1. Al₂Ga₂P₃As [#42]: HSE06 largest normal-mode wavenumber at the simulation cell's Brillouin-zone center 438.7 cm⁻¹
2. RbVF3 [Pm-3m]: r²SCAN a 4.170 Å, mass per unit volume 4.429 g/cm^3, mean nearest-neighbour (NN) spacing 2.258 Å [experimental value: a = 4.17 Å]
3. AlBAs₂ [#115], biaxially strained by -3% in the (100) plane: r²SCAN atomic volume 17.3 Å^3/atom
4. AlPO₄ [#4]: PBEsol computed energy band gap 5.55 eV [experimental value: AlPO4 (phase not stated): optical gap 8.1 eV]
5. Cd₃Te₂Se [#36]: TM ΔE_mix vs. P63mc CdSe and P63mc CdTe 3.565 meV atom⁻¹
6. Ga₄As₃Sb [#156]: PET-OMat-S (machine-learned potential) (remark: without LO-TO splitting) top zone-centre optical mode 244 cm⁻¹
7. Ca₂AuO₂I [#166]: v2-sregTM electron band mass 0.58 m_0
8. Tl₂Ga₂SSe₃ [#160]: rVV10 formation energy -0.32 eV atom⁻¹
9. BeInAlTe₂Se₂ [#5]: DD-r2SCANH computed energy band gap 1.85 eV
10. NaLiTiTeO₆ [#146]: r²SCAN (remark: doubtful: two programs disagree under PBEsol) lattice constant c 15.19 Å, average bond length from Li to its 6 closest atoms 2.356 Å
11. Pt2CuAl5 [Pm]: HSE06 density of electronic states g(E) within roughly 0.2 eV on either side of the Fermi level 0.247 states/eV per atom
12. SrMg₂F₆ [#162]: PBEsol lowest ω_opt(Γ) (< 0 if imaginary) 107.0 cm⁻¹, orientationally averaged electronic relative permittivity εr,∞ 2.025, zero-frequency electronic refractive index (directional average) 1.423, extraordinary minus ordinary refractive index 0.000
13. GeZr₂O₆ [#8], in the unit cell of HfZr₂O₆: CAM-B3LYP computed energy band gap 7.18 eV
14. LuSc₃S₄F₄ [#107], biaxially strained by +1.5% in the (110) plane: PBEsol atomic volume 14.0 Å^3/atom
15. Na₂PbCl₆ [#164]: PET-OMat-S (machine-learned potential) (remark: without LO-TO splitting) top zone-centre optical mode 255 cm⁻¹
16. Sc₄ZrCu [#123]: PBEsol lowest ω_opt(Γ) (< 0 if imaginary) 67.05 cm⁻¹, ab-plane electron-phonon resistivity at 300 K 64.60 μΩ·cm, e-ph resistivity at 300 K (I ∥ c) 144.6 μΩ·cm, electron-phonon coupling constant λ 0.641, electron mean free path λ (300 K) 2.170 nm